DFT results

According to MACE-MPA-0+D3(BJ) (machine-learned potential), orthorhombic GeZr$_2$O$_6$ (C222) has a frequency of the lowest Γ-point optical mode (negative values denote imaginary frequencies) of -59.95 1/cm.
According to PET-OMAD-S (machine-learned potential), α-GeTe (R3m) ((0001) biaxial strain, ε$_∥$ = +2.25%, ε$_⊥$ = 0) has a strain energy per atom of 8.649 meV per atom and a mean biaxial stress (tension positive) of 2.222 GPa.
At the DFT (PBE) level, trigonal Sc$_2$Ge$_2$S$_5$ (P$\bar{3}$m1) shows a theoretical E$_g$^dir of 0.922 eV.
According to SCAN, RuNiGa2 (P4/mmm) has an electronic density of states at the Fermi level N(E$_F$) of 0.333 states/eV per atom and a mean magnitude of the group velocity on the Fermi surface of 5.554 10⁵ m/s.
According to PBE+D3(BJ), a 2D slab of ZnCl$_2$ (under an in-plane biaxial strain of +1%) has an electron affinity χ of 3.4 eV.
According to HSEsol, PdSeS (Pca21) (+0.8% biaxial strain in the (001) plane) has a theoretical E$_{gap}$ of 0.3 eV. In the lab, unstrained PdSeS (alloy, Pbca) shows a band gap of 0.65 eV.
At the MACE-MPA-0 (machine-learned potential) level, rhombohedral Li$_2$TaNbO$_6$ (R3) (R3-type order, 100% pairs of dissimilar atoms) shows a volume per atom of 11 Å³/atom.
At the PET-MAD-S 1.6 (machine-learned potential) level, monoclinic CoSb$_2$ (uniaxial strain ε = -0.5% along [100]) shows a strain energy per atom of 0.262 meV per atom and a σ$_{uniaxial}$ (tensile > 0) of -0.837 GPa.
At the DFT (PBEsol) level, rhombohedral NaNbO$_3$ (R3m) (uniaxial strain ε = -0.8% along [0001]) shows a strain energy per atom of 0.526 meV per atom and a σ$_{uniaxial}$ (tensile > 0) of -1.343 GPa.
According to r2SCAN meta-GGA, orthorhombic InBSbAs (Pmm2) has an electronic density of states at the Fermi level N(E$_F$) of 0.482 states/eV per atom and a mean magnitude of the group velocity on the Fermi surface of 6.291 10⁵ m/s.
According to DFT (PBE), rhombohedral perovskite CsGeBr$_3$ ((0001) biaxial strain, ε$_∥$ = +2%, ε$_⊥$ = 0) has an average nearest-neighbor distance ⟨d$_{NN}$⟩ of 2.872 Å, a shortest Ge nearest-neighbour distance of 2.562 Å and a longest Ge–X distance (X = first-shell neighbor) of 2.562 Å.
At the PBE0@PBE level, orthorhombic InAl$_2$N$_3$ (Cmc2$_1$) shows a theoretical E$_{gap}$ of 4.1 eV.